DFT (PBEsol) gives YPd5Si [P4/mmm] a bulk modulus of 163 GPa. r2SCAN+rVV10 predicts that Cs2SrMnBr6 [Fm-3m] has a hole mass (harmonic mean over directions) of 0.959 m_e and a largest spin moment on one atom of 4.590 μB. PET-OMat-S (machine-learned potential) gives HgGa4Sb4Te [R3m] ([11-20] axis strained uniaxially by -2%) an energy relative to the unstrained cell of 2.612 meV/atom and a uniaxial stress, positive in tension of -1.324 GPa. r2SCAN+D3(BJ) predicts that Sn2O3 [C2/m] (under biaxial strain of -2% in the (001) plane) has an energy relative to the unstrained cell of 5.275 meV/atom and a mean in-plane stress, positive in tension of -2.791 GPa. SevenNet-0+D3(BJ) (machine-learned potential) predicts that zircon-type LuVO4 [I41/amd] (under biaxial strain of +1.6% in the (001) plane) has a lowest optical phonon at the zone centre (negative if imaginary) of 88.48 cm⁻¹. vdW-DF3-opt2 predicts that Ti4IrAg [P4/mmm] has a calculated band gap of 0.00 eV. SG4 gives Zr3Ga [Pm-3n] a volume of 20.2 Å³ per atom. DFT (r2SCAN) predicts that C49 TiSi2 [Cmcm] has a longest distance from Si to its first shell of neighbours of 3.147 Å. optB88-vdW gives SnGe4 [R3m] (remark: doubtful: it includes the strain energy of another functional's geometry) an energy of formation of 0.05 eV per atom. DFT (PBEsol) predicts that wurtz-stannite AgCd2GaSe4 [Pmn21] has a calculated smallest direct gap of 0.413 eV. In the lab, AgCd2GaSe4 (Pmn21) shows a band gap of 1.7 eV (293 K, optical absorption edge). r2SCAN+D3(BJ)-ATM+SOC gives ScBS3 [C2/m] a calculated smallest direct gap of 1.635 eV. DFT (PBEsol) predicts that Cu4Si [Im-3m] has a lowest optical phonon at the zone centre (negative if imaginary) of -89.13 cm⁻¹. rVV10 predicts that Ni5PTe2 [I4/mmm] has an elastic constant C33 of 56.94 GPa, an elastic constant C44 of 27.16 GPa and a Poisson's ratio (Hill average) of 0.301. r2SCAN+D3(BJ)-ATM predicts that Li2HgBr4 [P-42m] has a volume of 28.3 Å³ per atom. PET-OMAD-S (machine-learned potential) predicts that CuAuCdSnTe4 [I-4] has a bulk modulus of 48 GPa. DFT (LDA) predicts that 2H-NbS2 ([11-20] axis strained uniaxially by +2%) has a density of states within about 0.2 eV of the Fermi level of 0.932 states/eV per atom, an energy relative to the unstrained cell of 3.832 meV/atom and a uniaxial stress, positive in tension of 3.357 GPa. HSE06+D3(BJ) predicts that InGa3Te2Se2 [R3m] (-1% biaxial strain in the (0001) plane) has a calculated band gap of 1.03 eV. DFT (r2SCAN) gives HfIr2Ga [I4/mmm] a density of states within about 0.2 eV of the Fermi level of 0.206 states/eV per atom, a mean Fermi velocity of 9.364 10⁵ m/s, a Drude plasma energy (mean over directions) of 5.614 eV, a Drude plasma energy (in the basal plane) of 2.375 eV, a Drude plasma energy (along c) of 9.126 eV and a resistivity times mean free path, ρλ (mean over directions) of 15.22 10⁻¹⁶ Ω m². DFT (PBEsol) predicts that Ti4ZnInP2 [P-6m2] has a volume of 16.9 Å³ per atom. DFT (LDA) gives LaZn3Si [P4mm] (remark: doubtful: it includes the strain energy of another functional's geometry) an energy of formation of -0.40 eV per atom. DFT (r2SCAN) predicts that BaAl2S4 [Ama2] has an energy of formation of -1.69 eV per atom. PET-OMat-S (machine-learned potential) gives VW2CN2 [C2] (under 5 GPa pressure) a lowest optical phonon at the zone centre (negative if imaginary) of 224.6 cm⁻¹. DFT (r2SCAN) predicts that SrCu2Sn2 [C2/m] (+2% uniaxial strain along [001], other dimensions held) has a lowest optical phonon at the zone centre (negative if imaginary) of 92.13 cm⁻¹. TASK predicts that In5Al2As5P2 [R3m] has a hole mass (harmonic mean over directions) of 0.211 m_e.